## BaSrBiSbO6 (R3), point defect Sb_i⁰, simulation box of 30 atoms
HSE06 results
theoretical widest gap near the Fermi level: 1.118 eV
theoretical gap between filled and empty levels: 0.000 eV

## RbBe2F5 (C2)
HSE06 results
theoretical widest gap near the Fermi level: 9.307 eV
theoretical gap between filled and empty levels: 9.307 eV

## Al4As3Sb (Cm), S substituting for As (site 4 of 4), 16.7% S
HSE06 results
theoretical widest gap near the Fermi level: 1.132 eV
theoretical gap between filled and empty levels: 0.000 eV

## Ga2O3 (gallium(III) oxide) (P63/mmc), point defect F_i⁰, simulation box of 40 atoms
r²SCAN results
remark: doubtful
theoretical widest gap near the Fermi level: 1.873 eV
observed: undoped Ga2O3 (β, C2/m): band gap 4.7 eV

## CdHg5Se2Te4 (Cm), neutral Te vacancy (site 1 of 4), 36-atom cell
HISS results
remark: doubtful
theoretical widest gap near the Fermi level: 0.902 eV
theoretical gap between filled and empty levels: 0.902 eV

## TiIrCoSi (F-43m), point defect Mg_Ti, 12.5% Mg substitution
HSE06 results
remark: not the ground state
theoretical widest gap near the Fermi level: 0.732 eV
theoretical gap between filled and empty levels: 0.000 eV
net spin moment of the cell: 14 μB
largest spin moment on one atom: 1.706 μB

## Cs2NbSeCl5 (I4mm), point defect S_Se, 1/4 substitution
r2SCAN+D3(BJ)-ATM results
theoretical widest gap near the Fermi level: 1.896 eV
theoretical gap between filled and empty levels: 1.896 eV

## As2S5 (arsenic(V) sulfide) (Fdd2)
MS-PBEl results
theoretical widest gap near the Fermi level: 2.538 eV
theoretical gap between filled and empty levels: 2.538 eV
observed: As2S5 (amorphous): optical gap 2.2 eV (optical absorption edge)

## GaB2P3 (Cm), neutral O interstitial, 24-atom cell
PBEsol results
theoretical widest gap near the Fermi level: 0.263 eV
theoretical gap between filled and empty levels: 0.263 eV

## LiMnPO4 (LMP) (Cmcm)
DD-RSH-CAM results
remark: not the ground state
theoretical widest gap near the Fermi level: 7.237 eV
theoretical gap between filled and empty levels: 7.237 eV
largest spin moment on one atom: 4.507 μB
observed: LiMnPO4 (Pnma): ordered moment 4.29 μB (for Mn)

## Ba2TiSe4 (P21/m), point defect V_Ba⁰ (11-fold site), simulation box of 28 atoms
HSE06 results
remark: doubtful: the moment doesn't fit the electron count, so bands are partly filled on this k-mesh
theoretical widest gap near the Fermi level: 2.340 eV
theoretical gap between filled and empty levels: 0.000 eV
net spin moment of the cell: 1.001 μB
largest spin moment on one atom: 0.296 μB

## α-gallium(III) nitride, point defect Pt_Ga, 1/18 substitution
HSE06 results
theoretical widest gap near the Fermi level: 1.733 eV
theoretical gap between filled and empty levels: 1.733 eV
net spin moment of the cell: 3 μB
largest spin moment on one atom: 1.248 μB
observed: undoped GaN (P63mc): band gap 3.44 eV (direct)

## GaF3 (gallium trifluoride) (R-3c), point defect H_i⁰, simulation box of 32 atoms
r2SCAN-L results
theoretical widest gap near the Fermi level: 5.115 eV
theoretical gap between filled and empty levels: 0.000 eV
observed: undoped GaF3 (rhombohedral, R-3c): band gap 9.6 eV

## AgCd2GaTe4 (I-42m), point defect Sn_Ga, 1/4 substitution
r2SCAN+D3(BJ) results
theoretical widest gap near the Fermi level: 0.543 eV
theoretical gap between filled and empty levels: 0.000 eV

## AgAlSnSe4 (I-4), point defect Cl_Se, 1/20 substitution
DD-RSH-CAM results
theoretical widest gap near the Fermi level: 1.147 eV
theoretical gap between filled and empty levels: 1.147 eV
net spin moment of the cell: 1 μB
largest spin moment on one atom: 0.215 μB
observed: undoped AgAlSnSe4 (tetragonal): band gap 1.85 eV

## Cs2TiP2 (Ibam)
HSE06 results
theoretical widest gap near the Fermi level: 1.025 eV
theoretical gap between filled and empty levels: 1.025 eV

## RaSr3S4 (Cmmm), point defect V_Sr⁰ (site 1 of 2), simulation box of 32 atoms
r2SCAN0 results
theoretical widest gap near the Fermi level: 2.932 eV
theoretical gap between filled and empty levels: 0.612 eV
net spin moment of the cell: 2 μB
largest spin moment on one atom: 0.415 μB

## InAl3P2Sb2 (R3m), point defect Bi_Sb (next to 4 Al), 1/8 substitution
HSE06 results
theoretical widest gap near the Fermi level: 1.037 eV
theoretical gap between filled and empty levels: 1.037 eV

## K2AlH5 (P4/mmm), point defect V_H⁰ (2-fold site), simulation box of 32 atoms
DD-RSH-CAM results
remark: doubtful
theoretical widest gap near the Fermi level: 2.192 eV

## LuAl3C3 (P63/mmc), neutral Al vacancy (3-fold site), 56-atom cell
HSE06 results
remark: doubtful: a hybrid seldom loses a moment, so this one has probably kept a false state from its start
theoretical widest gap near the Fermi level: 0.752 eV
theoretical gap between filled and empty levels: 0.000 eV
net spin moment of the cell: 0.000 μB
largest spin moment on one atom: 0.009 μB

## Ba2AgO6I (R-3), point defect Br_I, 1/4 substitution
BLYP results
remark: doubtful: the result may have an error that comes from the set-up or the analysis
theoretical widest gap near the Fermi level: 0.560 eV

## P4N3Cl11 (R3), point defect As_N, 1/6 substitution
SCAN0 results
theoretical widest gap near the Fermi level: 4.282 eV
theoretical gap between filled and empty levels: 4.282 eV

## Ga3Al4N7 (Cm), point defect Ge_Ga (site 1 of 3), 1/6 substitution
HSE06 results
theoretical widest gap near the Fermi level: 4.083 eV
theoretical gap between filled and empty levels: 0.000 eV

## In2GaAlN4 (Amm2), point defect O_N (next to 2 Ga and 2 In), 4.17% O substitution
HSE06 results
theoretical widest gap near the Fermi level: 1.549 eV
theoretical gap between filled and empty levels: 0.000 eV